Calculated properties

monoclinic Sr<sub>8</sub>Ca<sub>2</sub>La (C2/m, no. 12) was studied in r2SCAN, where its log-log slope of magnetic moment versus volume equals 0.37 and its incompressibility K equals 13.6 GPa.
tetragonal SrZnSbH (P4/nmm, no. 129) was studied in r2SCAN, where its CIE 1976 lightness equals 69, its a* coordinate in CIELAB color space equals 1, its b* value equals -10 and its chroma in the CIE L*a*b* colour space equals 10.
monoclinic Ca<sub>3</sub>CoMnO<sub>6</sub> (C2/c, no. 15) was studied in r²SCAN+U, where its 300 K effective density of valence-band states N<sub>V</sub> equals 1e+20 cm⁻³, its energy separation to the next valence band of the same spin equals 0.19 eV and its energy separation between the spin-up and spin-down valence-band maxima equals 0.18 eV.
Within r²SCAN+rVV10, CaCeBi (I4/mmm) is found to have a volume of 31.4 Å3/atom.
LaYPSe (R3m) was studied in r²SCAN+rVV10, where its CIE 1976 lightness equals 51, its a* coordinate in CIELAB color space equals -9, its b* value equals -15 and its chroma in the CIE L*a*b* colour space equals 17.
Within r2SCAN, Y4As3P (Cmmm) is found to have a 44 component of the elastic stiffness tensor in Voigt notation of 46.9 GPa, a 55 component of the elastic stiffness tensor in Voigt notation of 82.7 GPa and a 66 component of the elastic stiffness tensor in Voigt notation of 46.8 GPa.
Measurements on K2Ta2O3F6 (Pnma) find a volume of 15.90 Å³/atom (diffraction). Within r2SCAN, orthorhombic K<sub>2</sub>Ta<sub>2</sub>O<sub>3</sub>F<sub>6</sub> (Pnma, no. 62) is found to have a volume of 15.8 Å3/atom.
Within r²SCAN+rVV10, monoclinic Ba<sub>6</sub>BiTe<sub>2</sub>At<sub>3</sub> (C2/m, no. 12) is found to have a plasma energy ħω_p of 2.87 eV, an rms Fermi velocity ⟨v_F²⟩^(1/2) of 5.92 ×10⁵ m/s, a figure of merit ρ<sub>0λ</sub> of 36.4 ×10⁻¹⁶ Ω m², a lowest plasma frequency ω<sub>p</sub> of 2.68 eV, a largest principal plasma frequency of 2.98 eV and a figure of merit ρλ along the optimal transport axis of 33.9 ×10⁻¹⁶ Ω m².
cubic WFe<sub>4</sub>Ni (F-43m, no. 216) was studied in r2SCAN, where its 400–700 nm absorption cross section per volume of a sphere in water in the small-particle limit equals 11 μm²/μm³ and its 700–1350 nm absorption cross section per volume of a sphere in water in the small-particle limit equals 3.4 μm²/μm³.
Within r2SCAN, tetragonal CaAu<sub>2</sub>Si<sub>2</sub> (I4/mmm, no. 139) is found to have a position of the reflectivity dip of 610 nm and a reflectivity at the dip of 40 %.
triclinic Ag<sub>6</sub>AuF<sub>12</sub> (P-1, no. 2) was studied in r2SCAN, where its E<sub>f</sub> equals -1.25 eV/atom.
AuZr$_{2}$ScN (#123) was studied in r2SCAN, where its magnitude of the Zr quadrupole coupling constant equals 62.7 MHz, its Zr NQR frequency ν<sub>NQR</sub> (highest line) equals 18.5 MHz, its electric field gradient (EFG) V<sub>zz</sub> at nitrogen nuclei equals 0.57 ×10²¹ V/m², its electric field gradient asymmetry η at the nitrogen nucleus equals 0.00, its magnitude of the N quadrupole coupling constant equals 0.284 MHz and its N NQR frequency ν<sub>NQR</sub> (highest line) equals 0.213 MHz.
orthorhombic LuAu<sub>3</sub> (Pmmn, no. 59) was studied in r2SCAN, where its rigidity modulus equals 35.4 GPa, its elastic modulus equals 97.0 GPa, its Poisson's coefficient ν equals 0.37, its density equals 16.7 g/cc, its incompressibility K equals 123 GPa and its universal anisotropy equals 0.51.
Within r2SCAN, the 119Sn Mössbauer resonance in orthorhombic Ti<sub>4</sub>Sn<sub>2</sub>N (Pbam, no. 55) is found to have an isomer shift (IS) at the Sn site relative to CaSnO<sub>3</sub> or SnO<sub>2</sub> of 1.79 mm/s, a quadrupole splitting (QS) at the Sn site of 1.56 mm/s, an electric field gradient (EFG) V<sub>zz</sub> at tin nuclei of -18.1 ×10²¹ V/m² and an electric field gradient asymmetry η at the tin nucleus of 0.50.
C₇H₅AgN₄ (P2₁/c) was studied in r²SCAN+rVV10, where its volume equals 10.1 Å3/atom.
Within r2SCAN, orthorhombic V<sub>4</sub>W<sub>3</sub>Rh (Pmmm, no. 47) is found to have an interband ε<sub>2</sub> at 0.5 eV of 95, an interband ε<sub>2</sub> at 0.75 eV of 72, an interband ε<sub>2</sub> at 1 eV of 67, an interband ε<sub>2</sub> at 1.25 eV of 54, an interband ε<sub>2</sub> at 1.5 eV of 41 and an interband ε<sub>2</sub> at 2 eV of 28.